HfGeO4 (I41/a), Li substituting for Ge, 1 in 8 | AK13 | computed largest energy gap near the Fermi level: 4.247 eV | computed energy gap between occupied and unoccupied states: 0.000 eV
RbSb (rubidium antimonide) (P212121) | HSE | computed bandgap energy: 1.09 eV [measured: band gap = 0.88 eV]
intermetallic FeRhAl2 (P4/mmm) | GGA-PBEsol (remark: without LO-TO splitting) | highest-frequency Γ mode without LO–TO splitting: 396 cm⁻¹
CaRu4Ge6 (calcium ruthenium germanide) (I-42m), (001) surface, 9.1-Å-thick slab | vdW-DF3-opt1 (remark: doubtful) | work function: 4.94 eV
VCsAsPS7 (P1) | HSE | heat of formation: -0.70 eV per atom
intermetallic Sc4Co2Au, (0001) film, thickness ≈ 14 Å, indices referred to the ordered cell, Ti substituted for the outermost Sc | MS1 (remark: doubtful: the run may have ended in a false, metastable or unconverged electronic or spin state) | mean density of states in a window of roughly ±0.2 eV centred on EF: 0.714 states/eV per atom | spin polarisation in the vicinity of the Fermi level: 10.50 % | maximum atom-resolved spin moment: 1.575 μ_B
ScInSe2 (scandium indium selenide) (R3m) | GGA-PBEsol | computed energy gap between occupied and unoccupied states: 0.000 eV
Zn3Mo2O9 (zinc molybdenum oxide) (P21/m), Ag-on-Mo substitution (site 2 of 2), 1 out of 4 | r²SCAN+rVV10 | net spin magnetic moment per cell: 1 μ_B | maximum atom-resolved spin moment: 0.379 μ_B
ordered Ba0.5Sr0.5FeO3 (P4/mmm), neutral Sr vacancy, 40-atom cell, chemical potentials of the pure elements | MS-B86bl (remark: doubtful: it includes the strain energy of another functional's geometry) | formation enthalpy: 8.13 eV
Sr5Ge2Si (I4/mcm), Ga-on-Si substitution, 1 out of 4 | TASK | mean density of states in a window of roughly ±0.4 eV centred on EF: 0.462 states/eV per atom
intermetallic CoSn2 (I4/mcm), Zr-on-Co substitution, 1 out of 8 | r²SCAN | a-axis lattice constant: 6.447 Å | unit-cell parameter c: 5.472 Å | mean dopant-site bond length (CN = 10): 2.875 Å | per-atom volume change ΔV/V0: 5.215 %
CrW5B8 (chromium tungsten boride) (C2) | r²SCAN | mean density of states in a window of roughly ±0.4 eV centred on EF: 0.366 states/eV per atom | spin polarisation in the vicinity of the Fermi level: 7.81 % | maximum atom-resolved spin moment: 2.033 μ_B
CdO (cadmium oxide) (P63/m) | r²SCAN | cell volume per atom: 19.9 Å^3/atom [measured: CdO (Fm-3m): volume = 12.94 Å³/atom (diffraction)]
MnCo4 (I4/m), (110) surface, 11.6 Å film | BEEF-vdW | work function: 4.66 eV
ordered Hf0.75Ti0.25P (P3m1), (11-20) surface, 9.0-Å-thick slab | GGA-PBEsol | mean density of states in a window of roughly ±0.2 eV centred on EF: 0.536 states/eV per atom
CuGe (copper germanide) (P63/mmc), (10-10) surface, 13.1-Å-thick slab | GGA-PBEsol | work function: 4.56 eV
Sc3Zr (P-6m2), Nb substituting for Zr, 1 in 9 | r²SCAN+SOC (remark: doubtful: it includes the strain energy of another functional's geometry) | energy of substitution: 0.51 eV
ordered In0.2Ga0.8As0.4Sb0.6 (I-4m2), Te-on-Sb substitution (next to 4 Ga), 1 out of 15 | HSE (remark: doubtful) | energy of substitution: 0.33 eV
Pd4Ni4PtFeMn2 (P1) | GGA-PBEsol | computed bandgap energy: 0.00 eV
ZnCd2SeTe2 (I-4m2), (100) surface, 4.4-Å-thick slab | TASK | electron affinity: 2.61 eV
Sc5Ga2N7 (C2/m) | GGA-PBEsol | cell volume per atom: 10.7 Å^3/atom
TaAs2 (C2/m), (010) surface, 10.1 Å film | HSE | computed bandgap energy: 0.00 eV
ordered BiSbS1.5Se1.5, neutral Se vacancy (next to 3 Bi and 2 Sb) in a sheet, supercell size: 30 atoms | r²SCAN | computed largest energy gap near the Fermi level: 0.898 eV | computed energy gap between occupied and unoccupied states: 0.898 eV
KBaSb (potassium barium antimonide) (P63/mmc), (11-20) surface, 8.9-Å-thick slab | PBEsol+D3 (remark: doubtful: it includes the strain energy of another functional's geometry) | surface energy σ: 0.56 J/m^2
intermetallic Ag2Zn3Ga2 (C2/m) | DFT-LDA | mean density of states in a window of roughly ±0.2 eV centred on EF: 0.290 states/eV per atom
intermetallic MnFe2Ni2 (P4/mmm), (110) surface, 6.9-Å-thick slab | GGA-PBEsol (remark: doubtful) | work function: 4.65 eV
LaSnSe (lanthanum tin selenide) (I4/mmm), (100) surface, 6.3-Å-thick slab | r²SCAN+SOC (remark: doubtful: it includes the strain energy of another functional's geometry) | surface energy σ: 0.88 J/m^2
VWCr2 (P4/mmm), neutral V vacancy, 32-atom cell, from the pure elements | r²SCAN+SOC | formation enthalpy: 4.84 eV
SnMoO4 (tin molybdenum oxide) (I41md) | HSE (remark: not the ground state; doubtful: it includes the strain energy of another functional's geometry) | heat of formation: -1.74 eV per atom
ZnO (zinc oxide) (I4/m) | GGA-PBEsol | heat of formation: -1.36 eV per atom [measured: ZnO (zincite, P63mc): formation enthalpy = -348.28 kJ/mol (298 K)]
D019 Fe3Ge, Pb-on-Ge substitution, 25% Pb doping | GGA-PBEsol | mean density of states in a window of roughly ±0.4 eV centred on EF: 0.810 states/eV per atom | spin polarisation in the vicinity of the Fermi level: -26.02 % | net spin magnetic moment per cell: 25.4 μ_B | maximum atom-resolved spin moment: 2.182 μ_B
ScCuSSe (C2/m), (110) surface, 10.7 Å film | PET-OMat-S+D3(BJ) (machine-learned potential) | surface energy σ: 0.96 J/m^2